Calculated properties

Formula, Symmetry, System, Functional, Volume [Å³/atom], expt.
NbWMoSe6, Cm, -1% (010) biaxial strain, rVV10, 21, -
TiMo3N4, P2/m, +4.5% biaxial strain in the (001) plane, PET-MAD-S 1.6 (machine-learned potential), 11, -
Ag5Cu, P4/mmm, -, AM05, 16, -
C6H11NO2, P-1, +1.5% uniaxial strain along [010], rVV10, 8, "unstrained C6H11NO2 (P-1): volume 8.07 Å³/atom (293 K, diffraction)"
Cd4STe3, P3m1, -, Stillinger-Weber (force field), 32, -
Zr2Hf4TaMoGe4, I4mm, -, DFT-PBEsol, 18, -
C2H4O2SSe, Pc, under uniaxial strain of -2% in the [010] direction, SevenNet-0+D3(BJ) (machine-learned potential), 12, "unstrained C2H4O2SSe (Pc): volume 11.87 Å³/atom (173 K, diffraction)"
Ni2Co2PtAl5, C2/m, -, DFT-PBEsol, 12, -
cubic Laves phase YCo2, -, -, DFT-r2SCAN, 15, volume 15.65 Å³/atom (diffraction)
TaIr3Al2, P4/mmm, -, DFT-r2SCAN, 14, -
NbMoAl6, P4/mmm, under uniaxial strain of -1.5% in the [001] direction, r2SCAN+SOC, 15, -
Pb2Sn3O8, C2/m, -, DFT-PBEsol, 15, -
Ti5Mo4Ni, P4/mmm, -, SOGGA, 15, -
SrMg3PbN4, P1, "P1 configuration, 46% heteroatomic pairs", DFT-HSE06, 15, -
ZrCo5, F-43m, -, DFT-r2SCAN, 13, -
C4H10N4Se2, P-1, at 4 GPa, rVV10, 9, -